PBE run on Ti2NbN3 [I4/mmm], (001) surface, 12.9 Å film finished: near-Fermi-level density of states (DOS, window half-width ≈ 0.2 eV) = 0.484 states/eV per atom
r²SCAN run on NiRu [R-3m] finished: near-Fermi-level density of states (DOS, window half-width ≈ 0.2 eV) = 1.171 states/eV per atom, mean Fermi speed = 4.040 10⁵ m/s
r²SCAN run on Zr3Ta2C5 [R-3m], (100) surface, 11.2 Å film finished: near-Fermi-level density of states (DOS, window half-width ≈ 0.2 eV) = 0.419 states/eV per atom
r²SCAN run on WNb [Cmmm], (010) surface, 13.7 Å film finished: near-Fermi-level density of states (DOS, window half-width ≈ 0.2 eV) = 0.763 states/eV per atom
PBEsol run on As2InTi [P3m1], (11-20) surface, 4.2 Å film finished: near-Fermi-level density of states (DOS, window half-width ≈ 0.2 eV) = 0.752 states/eV per atom
r²SCAN run on NiSi [Pmmn], (1 0 0) surface, 8.8 Å film finished: near-Fermi-level density of states (DOS, window half-width ≈ 0.2 eV) = 0.363 states/eV per atom
PBE run on Al, (0001)-oriented film, about 12 Å thick (remark: doubtful) finished: near-Fermi-level density of states (DOS, window half-width ≈ 0.2 eV) = 0.438 states/eV per atom
PBEsol run on Si2CGe [R3m], (11-20) surface, 6.7 Å film (remark: doubtful) finished: near-Fermi-level density of states (DOS, window half-width ≈ 0.2 eV) = 0.331 states/eV per atom
PBE run on BeCoNiGe [F-43m] finished: near-Fermi-level density of states (DOS, window half-width ≈ 0.2 eV) = 0.584 states/eV per atom, mean Fermi speed = 3.968 10⁵ m/s, spin polarization around the Fermi energy = -20.27 %, maximum local spin moment = 0.586 Bohr magnetons
PBE run on hcp Ni [P63/mmc] finished: near-Fermi-level density of states (DOS, window half-width ≈ 0.2 eV) = 2.056 states/eV per atom, mean Fermi speed = 1.946 10⁵ m/s, spin polarization around the Fermi energy = -83.31 %, maximum local spin moment = 0.692 Bohr magnetons; vs experiment: Ni (Fm-3m): ordered moment 0.62 μB (for Ni, neutron scattering)
PBE run on Si2WZr [Pmc21], (0 1 0) surface, 10.0 Å film finished: near-Fermi-level density of states (DOS, window half-width ≈ 0.2 eV) = 0.688 states/eV per atom
PBEsol run on CaCo2As2 [I4/mmm], (101) surface, 7.4 Å film finished: near-Fermi-level density of states (DOS, window half-width ≈ 0.2 eV) = 0.602 states/eV per atom, maximum local spin moment = 0.000 Bohr magnetons